ZrHf<sub>2</sub>GeO<sub>8</sub> (C222, No. 21) by LAK (remark: doubtful: it includes the strain energy of another functional's geometry) => enthalpy of formation -3.3 eV/atom
Ta<sub>2</sub>YLaO<sub>8</sub> (P2, No. 3) by PBE => hole eff. mass (directional harmonic avg.) 2.286 m₀
PtAlMo<sub>6</sub> (Pm-3, No. 200) by revPBE => average volume per atom 16 Å³/atom
GeTeO<sub>4</sub> (Cmmm, No. 65), at 5 GPa by PBE => average electron effective mass 0.88 m₀
Mo<sub>3</sub>Sn<sub>3</sub>C<sub>4</sub>Ge<sub>2</sub> (P3m1, No. 156) by r²SCAN+rVV10 => density 7.029 g/cm³, mean distance to the closest neighbouring atom 2.188 Å, lattice parameter a 3.523 Å, length of lattice vector c 18.41 Å, d<sub>avg</sub> (Mo site to first-shell neighbours) 2.078 Å
CoPdSi<sub>2</sub> (Pmn2<sub>1</sub>, No. 31) by MACE-MPA-0 (machine-learned potential) => G<sub>VRH</sub> 70.56 GPa, Young's modulus (Voigt–Reuss–Hill average) 186.3 GPa, ν<sub>VRH</sub> 0.320, speed of sound (longitudinal, polycrystalline) 6.186 km s⁻¹, transverse elastic wave velocity in the polycrystal 3.184 km s⁻¹, Debye temperature (elastic) 449.0 K
Li2MnVF10 (P-1) by PBE+U => enthalpy of formation -2.9 eV/atom
Ti<sub>2</sub>SnBa<sub>3</sub>O<sub>9</sub> (P4/mmm, No. 123), at 15 GPa by PET-MAD-S 1.6 (machine-learned potential) => average volume per atom 12 Å³/atom
Au<sub>2</sub>Na<sub>4</sub>CS (Amm2, No. 38) by PBE+D3(BJ) (remark: doubtful) => D(E) averaged from about 0.2 eV below to about 0.2 eV above E<sub>F</sub> 0.046 states/eV per atom
Li<sub>6</sub>CS (P-6m2, No. 187), +1.5% biaxial strain in the (0001) plane by PET-OMat-S (machine-learned potential) => strain-induced change in total energy 1.899 meV per atom, average of the two in-plane principal stresses (tension taken as positive) 1.646 GPa
AuCsSe (Cmcm, No. 63), +2.4% uniaxial strain along [100] by r²SCAN+D3(BJ) => strain-induced change in total energy 2.300 meV per atom, uniaxial stress (tension positive) 0.879 GPa
WMoS2Te2 (P-6m2) by LDA (remark: doubtful) => G<sub>VRH</sub> 43.92 GPa, Young's modulus (Voigt–Reuss–Hill average) 104.2 GPa, second-order elastic constant C<sub>11</sub> 203.5 GPa, second-order elastic constant C<sub>12</sub> 45.08 GPa, second-order elastic constant C<sub>13</sub> 12.86 GPa, second-order elastic constant C<sub>33</sub> 55.25 GPa
InScYN<sub>3</sub> (I4mm, No. 107) by PBEsol (remark: doubtful) => relative permittivity ε<sub>r</sub> (electronic contribution, averaged over directions) 10.70, directionally averaged long-wavelength refractive index 3.271
VTiSiGe (Pmm2, No. 25) by r2SCAN (remark: doubtful: it relaxed to a cell whose proportions differ from the given one's by over 8%) => average volume per atom 14 Å³/atom
cubic SrTiO3 (Pm-3m), on the lattice of BaTiO3 by GW (G0W0 from PBEsol) => calculated smallest direct gap 3.458 eV; vs expt.: unstrained SrTiO3 (perovskite, Pm-3m): smallest direct gap 3.75 eV (ellipsometry)
Eu<sub>2</sub>SrC<sub>18</sub> (P4/mmm, No. 123) by PBE+U => enthalpy of formation 1.7 eV/atom
B2 AlIr by r²SCAN+rVV10 => average volume per atom 13 Å³/atom
ZrZnCu<sub>2</sub>S<sub>4</sub> (I-4, No. 82) by revPBE (remark: without LO-TO splitting) => highest optical phonon frequency at Γ 350 cm^-1
shandite-type Ni3Pb2Se2 (R-3m), -1.5% biaxial strain in the (10-10) plane by PBE => average volume per atom 20 Å³/atom; vs expt.: unstrained Ni3Pb2Se2 (R-3m): volume 18.59 Å³/atom (diffraction)
1T-VS2 (P-3m1), on the lattice of TaS2 by vdW-DF-C09 => magnetic moment 0.3 μB per atom
Mo<sub>3</sub>TiSe<sub>4</sub>Te<sub>4</sub> (P3m1, No. 156) by PET-OMat-S (machine-learned potential) (remark: doubtful: it includes the strain energy of another functional's geometry) => enthalpy of formation -0.5 eV/atom
In2PAs (R3m) by GFN1-xTB (tight binding) => average volume per atom 27 Å³/atom
zinc-blende indium phosphide (F-43m, No. 216) by vdW-DF-cx => calculated smallest direct gap 0.504 eV; vs expt.: band gap 1.34 eV (zincblende, 298 K, direct)
W4Mo3 (Fmm2) by PBEsol => maximum first-shell bond length around molybdenum 2.725 Å